Computed values

Re2Se3Te (space group P3m1) (on the lattice of W2Se3Te) was studied in PBE+D3(BJ), where its density of states within about 0.4 eV of the Fermi level equals 0.826 states/eV per atom, its spin polarisation near the Fermi level equals 4.16 % and its largest spin moment on one atom equals 0.239 μB.
Within r²SCAN, orthorhombic NbHf₂TiO₈ (space group Cmm2, No. 35) is found to have a largest spin moment on one atom of 0.481 μB.
Within PET-MAD-S 1.6 (machine-learned potential), orthorhombic Ti₃Hf (space group Imm2, No. 44) ([100] axis strained uniaxially by +1.2%) is found to have a volume of 18.9 Å³/atom.
monoclinic Sn₂GeSiN₄ (space group P2₁, No. 4) (same cell size and shape as Zn₂GeSiN₄) was studied in HSE06@PBE, where its calculated smallest direct gap equals 0.662 eV.
trigonal Mo₃NbC₂N₂ (space group P3m1, No. 156) ([112̄0] axis strained uniaxially by +1.6%) was studied in optB86b-vdW, where its density of states within about 0.2 eV of the Fermi level equals 0.352 states/eV per atom.
TiTaO4 (space group P-4m2) was studied in PBEsol, where its volume equals 10.1 Å³/atom.
ZrSe3 (space group P21/m) (+1% uniaxial strain along [010]) was studied in RPBE, where its calculated band gap equals 0.52 eV. In the lab, unstrained ZrSe3 (ZrSe3 type, P21/m) shows an optical gap of 1.2 eV (optical absorption).
rhombohedral CrTiC₂ (space group R3̄m, No. 166) (under biaxial strain of +1.5% in the (112̄0) plane) was studied in PBE, where its calculated band gap equals 0.00 eV.
Within PBE, tetragonal CrBiO₃ (space group P4mm, No. 99) (remark: not the ground state) is found to have a net moment of 0.60 μB/atom. Measurements on CrBiO3 (C2/c) find a saturation moment per atom of 0.01 μB (in a saturating field, approximate weak net moment of antiferromagnet, below 120 K).
Within optB88-vdW, trigonal AgSb₂GaSe₅ (space group P3m1, No. 156) is found to have a density of states within about 0.2 eV of the Fermi level of 0.238 states/eV per atom.
Within PBEsol, monoclinic GaAl₂In₃P₃As₃ (space group Cm, No. 8) ([001] axis strained uniaxially by -1%) is found to have a lattice constant a of 7.071 Å, a lattice constant b of 12.30 Å, a lattice constant c of 6.994 Å, a density of 4.537 g/cm³, a mean distance to the nearest neighbour of 2.423 Å and a shortest distance from In to its first shell of neighbours of 2.519 Å.
Within PBEsol, orthorhombic NiPtCoFe (space group Pmmm, No. 47) is found to have a longest distance from Co to its first shell of neighbours of 2.577 Å.
Within LDA, monoclinic NbBiBr₈ (space group C2/m, No. 12) ((001) in-plane biaxial strain of +1.5%, no out-of-plane cell relaxation) is found to have a calculated band gap of 0.45 eV.
Within optB86b-vdW, tetragonal NiTi (space group P4/nmm, No. 129) (under biaxial strain of +3% in the (001) plane) is found to have a volume of 13.8 Å³/atom. In experiments on unstrained NiTi (P21/m), the volume is 13.70 Å³/atom (diffraction).
Within rev-vdW-DF2, trigonal GeSn₂C₃ (space group P3m1, No. 156) (8 GPa) is found to have a volume of 14.0 Å³/atom.
hcp Pd (space group P63/mmc) was studied in PBE, where its volume equals 15.3 Å³/atom. Experiment gives Pd (Fm-3m) a volume of 14.71 Å³/atom (diffraction).
Mn2Cd3Ga7 (space group C2/m) was studied in PBE, where its calculated gap between filled and empty bands at the mesh's k-points, which can be wider than the band gap (0 if under 0.1 eV) equals 0.00 eV.
cubic perovskite NbNaO₃ was studied in r²SCAN, where its lattice constant a equals 3.946 Å, its density equals 4.428 g/cm³ and its mean distance to the nearest neighbour equals 2.137 Å. Measurements on NbNaO3 (Pm-3m) find a = 3.9 Å (perovskite, cubic perovskite cell). Measurements on NbNaO3 (lueshite, Pbcm) find a density of 4.44 g/cm³.
tetragonal Ti₂ZrPb₃O₉ (space group P4mm, No. 99) (under biaxial strain of +1.2% in the (100) plane) was studied in SevenNet-0 (machine-learned potential), where its volume equals 14.5 Å³/atom.
An isolated sheet of Mo₂ZrO₈ was studied in r²SCAN (remark: doubtful), where its hole mass (harmonic mean over directions) equals 6.022 m_e.
Within PBEsol, LiNa2CuSe2 (space group P-6m2) (-0.5% biaxial strain in the (0001) plane) is found to have an energy relative to the unstrained cell of 0.415 meV/atom and a mean in-plane stress, positive in tension of -0.634 GPa.
Within PBEsol, TaW2N3 (space group Amm2) is found to have a lattice constant a of 2.874 Å, a lattice constant b of 2.873 Å, a lattice constant c of 14.93 Å, a density of 15.91 g/cm³, a mean distance to the nearest neighbour of 2.190 Å and a shortest distance from Ta to its first shell of neighbours of 2.200 Å.
1T-PtSe₂ (space group P3̄m1, No. 164) was studied in PBE+D3(BJ), where its volume equals 19.8 Å³/atom. Experiment gives it a volume of 20.18 Å³/atom (diffraction).
tetragonal Sn₂BiLiO₆ (space group P4/mmm, No. 123) was studied in SevenNet-0+D3(BJ) (machine-learned potential), where its lowest optical phonon at the zone centre (negative if imaginary) equals -253.0 cm⁻¹.